Computed values

Formula  Symmetry  Functional  Result  measured
Zr3S3Se2Te  P3m1  rev-vdW-DF2  density ρ 4.928 g/cc; mean nearest-neighbor separation 2.664 Å; a 3.644 Å; lattice constant c 19.21 Å; average distance from the Zr site to the atoms in its nearest-neighbour shell 2.636 Å  -
SrLiSb  P63/mmc  DFT (PBEsol)  density ρ 4.403 g/cc; mean nearest-neighbor separation 2.983 Å; a 4.767 Å; lattice constant c 8.291 Å; Sb-site bond length averaged over the 3 nearest neighbours 2.752 Å  -
Co4AgRu5  P4/mmm  DFT (PBEsol)  density ρ 11.36 g/cc; mean nearest-neighbor separation 2.524 Å; a 2.590 Å; lattice constant c 18.50 Å; average distance from the Ru site to the atoms in its nearest-neighbour shell 2.540 Å  -
Sr2Ag2CoO2Se2  I4/mmm  DFT (PBEsol)  density ρ 6.755 g/cc; mean nearest-neighbor separation 2.462 Å; a 3.966 Å; lattice constant c 20.00 Å; Ag-site bond length averaged over the 8 nearest neighbours 2.778 Å  a = 4.102, c = 19.427 Å (298 K, powder neutron diffraction)